SiSeS (C2/m) by r2SCAN+rVV10 => volume 26.3 Å^3/atom
C15 Ir<sub>2</sub>Th by r2SCAN meta-GGA => crystallographic density D<sub>x</sub> 18.11 g/cm³, ΔE vs. competing phases 7 meV atom⁻¹, atomization energy per atom 7.59 eV/atom, density of states at the Fermi level 1.04 per eV per atom
CoZn3 (I4/mmm) by r2SCAN meta-GGA => r²SCAN-calculated μ_0M_s 0.24 T
NiMn<sub>3</sub> (#194) by r2SCAN meta-GGA => magnetization M 0.89 Bohr magnetons per atom
vacancy-ordered double perovskite SnCs<sub>2</sub>Cl<sub>6</sub> by r2SCAN+rVV10 => volume 30.2 Å^3/atom; vs measured: volume = 30.77 Å³/atom (diffraction)
Co<sub>2</sub>Fe<sub>15</sub>Nd<sub>2</sub> (#166), (10-11) surface by r2SCAN meta-GGA => γ<sub>surf</sub> 1.75 J m⁻²
BiMg<sub>2</sub>N (#166) by HSE06 with spin-orbit coupling => SOC-induced band gap narrowing (HSE06) 0.00 eV
ErNi3Si (I4mm), (101) surface, no spin by r2SCAN meta-GGA => γ<sub>surf</sub> 1.97 J m⁻²
CoGa<sub>3</sub>Tm (Pnma) by r2SCAN meta-GGA => crystallographic density D<sub>x</sub> 8.72 g/cm³, ΔE vs. competing phases 21 meV atom⁻¹, density of states at the Fermi level 0.39 per eV per atom
MoTi<sub>4</sub>Ba<sub>5</sub>O<sub>15</sub> (#65) by r2SCAN+U => magnetization M 0.00 Bohr magnetons per atom
Ca<sub>3</sub>AsN (#62) by r2SCAN meta-GGA => bulk modulus B 65 GPa
MnAg<sub>2</sub>SiSe<sub>4</sub> (#7) by HSE06 hybrid DFT => formation energy from the elements -0.56 eV/atom
Al<sub>3</sub>Th<sub>2</sub>Si (#25), (110) surface by r2SCAN meta-GGA => γ<sub>surf</sub> 1.21 J m⁻²
Bi<sub>2</sub>Ba<sub>3</sub>O<sub>8</sub> (#166), (10-11) surface by r2SCAN meta-GGA => γ<sub>surf</sub> 0.56 J m⁻²
VIn<sub>3</sub>O<sub>6</sub> (#146), double counting: following, bands: r2scan, kelvin: 600 by r2SCAN+DMFT at 600 K, paramagnetic => largest dynamically screened local magnetic moment along a single axis in the paramagnetic phase (DMFT) 1.95 Bohr magnetons, largest single-axis instantaneous local moment from dynamical mean-field theory 2.13 Bohr magnetons
cubic AlSb by AFQMC on cohesion (with the RPA's size correction) => cohesive energy from auxiliary-field quantum Monte Carlo 3.492 eV/atom, relative correlation contribution to the cohesive energy 47 %; vs measured: cohesive energy = 160 kcal/mol
B3 AlAs by HSE06 hybrid DFT => computed smallest direct gap 2.85 eV, crystallographic density D<sub>x</sub> 3.69 g/cm³, ΔE vs. competing phases -615 meV atom⁻¹; vs measured: smallest direct gap = 3.03 eV (zincblende, 300 K, excitonic gap, high impurity content, photoluminescence), density = 3.76 g/cm³ (cubic, 300 K)
Sc<sub>2</sub>MgO<sub>4</sub> (#227) by HSE06 hybrid DFT => computed electronic band gap 5.73 eV
GaV<sub>3</sub>C (#63) by r2SCAN+DMFT at 600 K with a fixed double counting, paramagnetic => DMFT-calculated electronic gap of the paramagnet 0.0 eV, m*/m<sub>band</sub> (DMFT) 1.24, electronic specific heat coefficient γ per formula unit from dynamical mean-field theory 7.1 mJ/(mol K²), largest single-axis instantaneous local moment from dynamical mean-field theory 1.80 Bohr magnetons, largest dynamically screened local magnetic moment along a single axis in the paramagnetic phase (DMFT) 0.12 Bohr magnetons
ordered LiSn<sub>0.5</sub>Ge<sub>0.5</sub>S<sub>2</sub> (#121) by r2SCAN meta-GGA => computed electronic band gap 2.06 eV
Ti2MoIr (Fm-3m) by r2SCAN meta-GGA => magnetization M 0.00 Bohr magnetons per atom
LaBO3 (Pnma) by HSE06 hybrid DFT => computed electronic band gap 6.68 eV
ZnPt<sub>6</sub>Fe (#123) by r2SCAN meta-GGA => crystallographic density D<sub>x</sub> 18.23 g/cm³, ΔE vs. competing phases -12 meV atom⁻¹, atomization energy per atom 5.37 eV/atom, density of states at the Fermi level 0.77 per eV per atom
antifluorite Na<sub>2</sub>S by r2SCAN+rVV10 => volume 22.5 Å^3/atom; vs measured: volume = 23.39 Å³/atom (diffraction)